Simulation summary

SrY2O4 in Pnma, orthorhombic by a learned potential, quasi-harmonic to first order, on a structure that the potential relaxed and DFT didn't → thermal expansion along c at 300 K by a learned potential 5.2 10⁻⁶/K; vs experiment: linear thermal expansion coefficient 10.9 10⁻⁶/K (300 to 1273 K, high-temperature powder XRD)